Simulation summary

Calculations on the (010) surface plane of palladium selenide (Pd7Se2) (space group #14) (8.0 Å thin film) with r2SCAN (remark: doubtful: it includes the strain energy of another functional's geometry) yield a γ_surf of 1.07 J m-2.

Calculations on zinc-blende ZnSe (110) (6.0 Å thin film) with PBE+D4 yield a conduction band minimum below the vacuum level of 3.63 eV. Experiment gives the (110) surface of ZnSe (F-43m) an electron affinity of 4.12 eV ((110) face, photoemission ionisation energy minus band gap).

Calculations on a neutral Zn vacancy in beryllium zinc oxide (BeZnO2) (space group #156) (36-atom supercell, elemental reference states) with r2SCAN+D4 (remark: doubtful: it includes the strain energy of another functional's geometry) yield an energy of formation of 5.81 eV.

With PBE+D3, we obtain for GeSi2N4 (010) (space group #11) (4.4 Å thin film) a conduction band minimum below the vacuum level of 5.24 eV.

Calculations on a 2D sheet of YCI (space group #12) (2-layer stack) with LDA yield a calculated Eg of 0.00 eV. Experimentally, bulk YCI (C2/m) has a band gap of 0 eV (a metal, no gap).

Calculations on B3 AlP with HSEsol yield a calculated Eg of 2.21 eV. Experimentally, it has a band gap of 2.4 eV (zincblende, indirect).

Calculations on AlIn3Sb2As2 (space group #35) with PBEsol (remark: doubtful) yield an arithmetic mean of the Voigt and Reuss shear moduli of 22.83 GPa, a modulus of elasticity (Hill average) of 59.50 GPa, a VRH Poisson's ratio of 0.303, an empirically predicted hardness HV of 3.448 GPa, a vL (polycrystal) of 3.901 km s⁻¹ and a shear sound speed (polycrystalline) of 2.075 km s⁻¹.

Calculations on Ta2Nb2CN3 (space group #12) with r2SCAN (remark: doubtful: it includes the strain energy of another functional's geometry) yield an enthalpy of formation of -1.08 eV atom⁻¹.